Crystal	Space group	System	Method	Remark	Result	experiment
trigonal SnSi$_3$	P3m1, trigonal	biaxial ε$_∥$ = -1.6%, (0001) plane	r²SCAN	-	strain-induced change in total energy 7.191 meV atom⁻¹; average in-plane stress (σ$_{xx}$ + σ$_{yy}$)/2 (tensile > 0) -3.120 GPa	-
Na2NiO2	Immm	-	optB88-vdW	doubtful: it includes the strain energy of another functional's geometry	heat of formation -1.4 eV per atom	-
TaSe2	-	sheet, on the lattice of TaS2	GGA-PBEsol	-	DOS at the Fermi level 0.726 states/eV per atom	-
Cu	Fm-3m	+2.4% uniaxial strain along [111]	GFN1-xTB (tight binding)	-	cell volume per atom 14 Å^3/atom	unstrained Cu (Fm-3m): volume 11.81 Å³/atom (diffraction)